Cr4Ru (space group I4/m) was studied in MACE-MPA-0 (machine-learned potential), where its wavenumber of the lowest-lying optical phonon at the Brillouin zone centre (negative if imaginary) equals 130.4 cm-1. the (100) Y3Pt surface (space group Pnma) (10.5 Å thick film) was studied in HSE06, where its work function φ equals 2.69 eV. A Sc substitutional on Ti in UTi2O6 (space group C2/m) (substituted fraction x = 1/8) was studied in HSE06, where its total spin moment m_s of the cell equals 7 μ_B and its highest spin magnetic moment among all atomic sites equals 1.621 μ_B. Within rVV10, a neutral O vacancy (site 1 of 3) in trivanadium heptoxide (V3O7) (space group Pmmn) (40-atom cell, O-rich growth conditions) is found to have an energy of formation of 2.86 eV. Within rMS-RPBEl, the (100) surface of Ca2Ag3In2 (space group C2/m) (5.1 Å film) (remark: doubtful) is found to have a density of electronic states g(E) within roughly 0.2 eV on either side of the Fermi level of 0.491 states/eV per atom. TaBSe (space group R-3m) was studied in HSE06+D3(BJ) (remark: doubtful: it includes the strain energy of another functional's geometry), where its E_form equals -0.95 eV/atom. Within AM05, a Nb substitutional on Sb in CuSbS (space group Pnma) (substituted fraction x = 1/8) (remark: doubtful: the moment doesn't fit the electron count, so bands are partly filled on this k-mesh) is found to have a total spin moment m_s of the cell of 1.426 μ_B and a highest spin magnetic moment among all atomic sites of 1.066 μ_B. Within r2SCAN, SrRh2As2 (space group P2_1/c) is found to have a length of lattice vector a of 4.228 Å, a b-axis lattice constant of 11.38 Å, a c lattice constant of 8.435 Å, a mass density of 7.288 g/cm³, a mean nearest-neighbour distance of 2.557 Å and a conventional unit cell angle β of 95.59 deg. Measurements on it find a = 4.212, b = 11.056, c = 8.43 Å (monoclinic alpha phase, single crystal, 300 K, single-crystal XRD, on the paper's own axes). A Ru substitutional on Fe in awaruite (Ni3Fe) (substituted fraction x = 1/8) was studied in optB86b-vdW, where its density of electronic states g(E) within roughly 0.4 eV on either side of the Fermi level equals 1.005 states/eV per atom, its electron spin polarization in an energy window around E_F equals -54.77 %, its total spin moment m_s of the cell equals 36.5 μ_B and its highest spin magnetic moment among all atomic sites equals 2.919 μ_B. Within PBEsol, a neutral Pt vacancy in MgZr2Pt2 (space group P4/mbm) (30-atom cell) is found to have a density of electronic states g(E) within roughly 0.4 eV on either side of the Fermi level of 0.735 states/eV per atom. RbKCdSi (space group Amm2) was studied in r2SCAN, where its average volume per atom equals 35.0 Å³/atom. Within r2SCAN, Rb2Mn3S4 (space group Ibam) (remark: not the ground state) is found to have a calculated widest gap in the density of states around E_F of 1.295 eV and a calculated energy separation between the highest filled and lowest empty states of 1.295 eV. Rh3NiAl4 (space group P4/mmm) was studied in r2SCAN, where its reflectance R at λ = 589 nm equals 47.63 %, its n at 589 nm equals 2.515, its k (589 nm) equals 2.619, its n at 193 nm equals 2.350 and its k (193 nm) equals 1.741. Within r2SCAN, Te substituting for Si (site 2 of 3) in open-framework Si (Si24) (space group Cmcm) (1 in 36) (remark: doubtful) is found to have a total spin moment m_s of the cell of 0.222 μ_B and a highest spin magnetic moment among all atomic sites of 0.036 μ_B. Within HSE06, Pt3PdCoNiSi6 (space group Pm) is found to have a density of electronic states g(E) within roughly 0.4 eV on either side of the Fermi level of 0.109 states/eV per atom. Within r2SCAN, a neutral Si vacancy (next to 2 C and 2 Ge) in ordered Sn0.5Si3.5Ge3C (space group Imm2) (calculated in a cell of 32 atoms) is found to have a density of electronic states g(E) within roughly 0.4 eV on either side of the Fermi level of 0.228 states/eV per atom. A Te substitutional on I (3-fold site) in PtPbBi6I12 (space group R-3) (substituted fraction x = 1/24) was studied in HSE06+D3(BJ) (remark: doubtful: it includes the strain energy of another functional's geometry), where its substitution energy equals 1.34 eV. the (110) ScIrBi surface (space group F-43m) (4.5 Å thick film) was studied in PET-OMAD-S (machine-learned potential), where its surface energy per unit area equals 1.06 J m⁻². An ultrathin sheet of HfSn2Se6 (space group P-31m) (3 layers thick) was studied in mTASK, where its electron affinity (EA) equals 5.24 eV. A (100) slab of Mo2RuNi (~8 Å slab cut parallel to the {110} planes of the tetragonal parent structure) was studied in PBEsol, where its length of lattice vector a equals 3.783 Å, its b-axis lattice constant equals 7.563 Å, its mean nearest-neighbour distance equals 2.564 Å and its z_max − z_min of the atomic positions equals 5.524 Å. Cu substituting for Zn (site 3 of 4) in MgZn2O3 (space group Amm2) (1 in 8) was studied in DSH (remark: doubtful: the k-points may have missed a band edge, or a crossing of bands), where its calculated widest gap in the density of states around E_F equals 4.523 eV and its calculated energy separation between the highest filled and lowest empty states equals 4.523 eV. In the lab, MgZn2O3 (alloy, P63mc) shows a band gap of 3.99 eV (film, optical transmission). Within PBEsol, the (001) HfRhAs surface (space group Pnma) (11.3 Å thick film) is found to have a surface energy per unit area of 2.30 J m⁻². Within HSE06, a Pb substitutional on Ag (site 1 of 2) in Ag2TlAlS4 (space group I-4) (substituted fraction x = 1/8) (remark: doubtful: it includes the strain energy of another functional's geometry) is found to have a substitution energy of 0.97 eV. A Hf substitutional on Zr (8-fold site) in Zr4MnRh3 (space group P4/mmm) (substituted fraction x = 1/16) was studied in BEEF-vdW (remark: doubtful: it includes the strain energy of another functional's geometry), where its substitution energy equals -0.19 eV. the (100) ZrTi4Ir surface (space group C2/m) (4.0 Å thick film) was studied in rev-vdW-DF2, where its work function φ equals 3.73 eV. ordered Sn0.2Ge0.8S0.2Se0.8 (space group Cm) was studied in HISS, where its calculated widest gap in the density of states around E_F equals 0.440 eV and its calculated energy separation between the highest filled and lowest empty states equals 0.440 eV. Within r2SCAN, a neutral La vacancy in LaYGa2Al2 (space group P-3m1) (vs. pure elements, 24 atoms/cell) is found to have an energy of formation of 4.36 eV. Within TM, the (110) MgRh3In2 surface (space group P4/mmm) (4.5 Å thick film) is found to have a work function φ of 4.39 eV. Within MACE-MPA-0 (machine-learned potential), chalcopyrite CuBS2 is found to have an arithmetic mean of the Voigt and Reuss shear moduli of 47.43 GPa, a Young's modulus (Voigt–Reuss–Hill average) of 124.0 GPa, an elastic tensor component C11 of 155.0 GPa, an elastic tensor component C12 of 83.87 GPa, an elastic tensor component C13 of 85.79 GPa and an elastic tensor component C33 of 143.4 GPa. Within PBEsol, Cu substituting for Pt (next to 1 Ge, 6 Pt and 3 Si) in Pt10GeSi4 (space group C2/m) (10% Cu) is found to have a density of electronic states g(E) within roughly 0.4 eV on either side of the Fermi level of 0.295 states/eV per atom. KNaLiAu3P2 (space group R3m) was studied in OFR2, where its E_form equals -0.43 eV/atom. Within LDA, a neutral Pt-on-Ca antisite in Ca2Pt3Cu (space group R-3m) (24-atom cell, from the pure elements) is found to have an energy of formation of 2.10 eV.